HSE06@PBE run on GeSiO4 (space group Cc, #9) finished: calculated smallest direct gap = 6.231 eV
PBEsol run on α-aluminum trihydride (11-20) surface, 6.6 Å thick film finished: surface energy = 0.72 J/m2
PW91 run on Na2Zn3Te4 (space group P-43m, #215) finished: mean electron mass = 0.10 m_e
HSE06@PBE run on hexagonal lanthanum trichloride finished: calculated smallest direct gap = 6.617 eV; vs measured: band gap = 7.0 eV
PBEsol run on CoFe (space group Cmmm), (100) surface, 5.6 Å film finished: work function = 4.25 eV
PET-OMat-S (machine-learned potential) run on InAg3 (100) surface (space group I4/mmm, #139), 8.4 Å thick film finished: surface energy = 0.77 J/m2
SevenNet-0+D3(BJ) (machine-learned potential) run on zinc silicon nitride (ZnSiN2) (space group R-3m, #166) finished: energy of formation = -0.57 eV/atom
PBE+D3(BJ) run on antimony orthophosphate (SbPO4) (space group P21/m, #11) finished: lattice constant a = 4.725 Å, lattice constant b = 6.846 Å, lattice constant c = 5.051 Å, density = 4.428 g/cm³, mean distance to the nearest neighbour = 1.629 Å, β of the conventional cell = 95.92 °; vs measured: a = 5.103, b = 6.772, c = 4.744 Å (monoclinic layered, 300 K, powder XRD, on the paper's own axes), density = 4.45 g/cm³ (X-ray density)
PBEsol run on palladium (Pd), substitutional Ag (Ag_Pd), 1 out of 27 (remark: doubtful) finished: density of states within about 0.4 eV of the Fermi level = 1.579 states/eV per atom
r2SCAN run on MgZnO2 (11-20) surface (space group R3m, #160), 4.8 Å thick film (remark: doubtful: it includes the strain energy of another functional's geometry) finished: surface energy = 1.42 J/m2
PET-OMat-S (machine-learned potential) run on NbWSe2Te2 (space group P3m1, #156), vanadium incorporated on the W sublattice, 1 out of 4 (remark: doubtful: it includes the strain energy of another functional's geometry) finished: substitution energy = -0.74 eV
optB86b-vdW run on TaTi2Se6 (space group C2/m, #12), isolated sheet, layer count 2 finished: work function = 5.21 eV
PBE run on BaSr3Ca2Mo2O12 (space group P-4m2) finished: volume = 14.6 Å³/atom
PBEsol run on In7GaN8 (space group P3m1, #156) finished: lattice constant a = 3.496 Å, lattice constant c = 22.70 Å
PBE+D3(BJ) run on aluminium (Al), (110) slab, 9.9 Å thick film finished: surface energy = 1.43 J/m2; vs measured: Al (Fm-3m): mean surface energy = 1.1 J/m² (300 K, approximate)
WC run on tetraindium triselenide (In4Se3) (space group Pnnm, #58), (110) slab, 9.3 Å thick film finished: calculated band gap = 0.16 eV; vs measured: bulk In4Se3 (Pnnm): band gap = 0.65 eV
MACE-MPA-0 (machine-learned potential) run on bcc Fe (space group Im-3m), (111) surface, 7.2 Å film finished: surface energy = 2.73 J/m2; vs measured: Fe (Im-3m): mean surface energy = 1.95 J/m² (in ultra high vacuum or helium)
PBE run on Na4H3F (110) surface (space group P4/mmm, #123), 4.8 Å thick film finished: distance between the film's outermost nuclei = 2.477 Å, shortest distance between two atoms = 2.326 Å
PBE run on fluorite-type NbH2 (space group Fm-3m), F substituting for H, 1 in 16 finished: density of states within about 0.4 eV of the Fermi level = 0.349 states/eV per atom
LDA run on NbWMo2S8 (space group Pmm2, #25) finished: density of states within about 0.4 eV of the Fermi level = 0.300 states/eV per atom
LDA run on hafnium zirconate (HfZrO4) (space group Pc, #7), (010) slab, 5.0 Å thick film finished: ionization energy = 7.39 eV
PBE run on BiSbTe3, In incorporated on the Bi sublattice (In_Bi) in a sheet, 1 out of 4 finished: lattice constant a = 4.358 Å, lattice constant b = 7.536 Å, height between the outermost atoms = 7.522 Å, mean distance from the doped site to its 6 nearest neighbours = 3.066 Å, change in area per atom = -0.719 %
PBEsol run on HfSSe (space group R3m, #160), isolated sheet, 1 ML finished: electron affinity = 5.82 eV
PBE run on oP10-iron tetraboride (010) surface, 10.6 Å thick film (remark: doubtful) finished: mean distance to the nearest neighbour = 1.746 Å, distance between the film's outermost nuclei = 9.985 Å, shortest distance between two atoms = 1.626 Å
r2SCAN run on K2O6BrCl (space group R3m), neutral K vacancy (site 1 of 2), 70-atom cell, from the pure elements finished: defect formation energy = 5.65 eV
LDA run on H-phase Ti2AlC, B incorporated on the C sublattice (B_C), 1 out of 8 finished: density of states within about 0.4 eV of the Fermi level = 0.427 states/eV per atom
SCAN run on Sc3AlN4 (space group R-3m, #166) finished: calculated band gap = 0.64 eV
PBEsol run on L12 TaCo3, Zr incorporated on the Ta sublattice (Zr_Ta), 1 out of 8 finished: lattice constant a = 3.598 Å, mean distance from the doped site to its 12 nearest neighbours = 2.580 Å, change in volume per atom = 0.739 %
r2SCAN run on Sr3Sn2O7 (space group Cmcm, #63), Nb incorporated on the Sn sublattice (Nb_Sn), 1 out of 4 (remark: doubtful: the moment doesn't fit the electron count, so bands are partly filled on this k-mesh) finished: net spin moment of the cell = 0.876 μB, largest spin moment on one atom = 0.662 μB
r2SCAN run on Ti4PdPt3Si4 (space group P-43m, #215) finished: energy of formation = -0.97 eV/atom
revPBE+D3(BJ) run on InAlSb2 (space group I-42d), (110) surface, 4.5 Å film finished: electron affinity = 3.36 eV
PBEsol run on HfZrTiN3 (space group P3m1, #156), neutral Ti monovacancy (V_Ti), vs. pure elements, 24 atoms/cell finished: defect formation energy = 3.58 eV